Simulation summary

non-SCC DFTB (tight binding) predicts that rock salt carborundum has an atomic volume of 11.4 Å³ per atom. In experiments on SiC (R3m), the volume is 10.33 Å³/atom (diffraction).

GGA-PBEsol predicts that Ge2Si [No. 139] has a mean Fermi speed of 11.79 10⁵ m/s and a structural energy difference relative to the Cmcm form of 329.9 meV/atom.

PBE+U predicts that Nb4Mn3O13 [No. 8] has an atomic volume of 15.3 Å³ per atom.

HSE03 predicts that SnBaO2 [No. 99] (ε_biax = -2.25% in the (001) plane) has a calculated band gap of 1.50 eV.

RPBE predicts that Tl2Ag2AsCl [No. 31] (uniaxial [001] strain of +2%) has a density of states N(E) averaged over approximately EF ± 0.4 eV of 0.121 states/eV per atom.

mBJ predicts that BiLi6CsO6 [No. 166] (remark: doubtful) has a hole effective mass (harmonic mean over directions) of 1.458 mₑ.

MACE-MPA-0 (machine-learned potential) predicts that Li7AgO4 [No. 166] has an elastic constant C11 of 77.80 GPa, an elastic constant C12 of 42.28 GPa, an elastic constant C13 of 21.70 GPa, an elastic constant C33 of 77.39 GPa and an elastic constant C44 of 7.66 GPa.

GGA-PBE predicts that ordered GeS0.75Se1.25 [No. 5] has a cell parameter a of 11.25 angstrom, a b of 5.941 angstrom, a cell length c of 11.12 angstrom, a theoretical density of 3.851 g/cm³, an average nearest-neighbour interatomic distance of 2.318 angstrom and a conventional unit cell angle β of 114.9 deg.